At the r2SCAN level, HgRb2GeSe4 (space group I-42m, No. 121) (-1.5% biaxial strain in the (100) plane, other dimensions held) shows a theoretical smallest direct gap of 2.055 eV.
At the r2SCAN+D3(BJ)-ATM level, LuNaSb2O6 (space group R3, No. 146) shows a theoretical smallest direct gap of 2.445 eV.
Measurements on unstrained CaIn2O4 (orthorhombic, Pnma) find a band gap of 3.88 eV (powder, diffuse reflectance). According to WC, CaIn2O4 (calcium indium oxide) (space group Fd-3m, No. 227) (-3.6% biaxial strain in the (001) plane) has a theoretical smallest direct gap of 2.042 eV.
According to DSH, MgSr2I6 (space group C2/m, No. 12) has a theoretical smallest direct gap of 5.309 eV.
According to SOGGA11-X, AgRb3I4 (space group Cmmm, No. 65) (on the lattice of Rb3InI4) has a theoretical smallest direct gap of 5.184 eV.
At the r2SCAN level, In2ScGaN4 (space group Cm, No. 8) shows a theoretical smallest direct gap of 2.017 eV.
According to LMBJ, SrAl4S7 (space group C2/c) (-2% uniaxial strain along [010]) has a theoretical smallest direct gap of 3.998 eV.
At the HSE06 level, CsAgPo (space group P4/nmm) shows a theoretical smallest direct gap of 1.046 eV.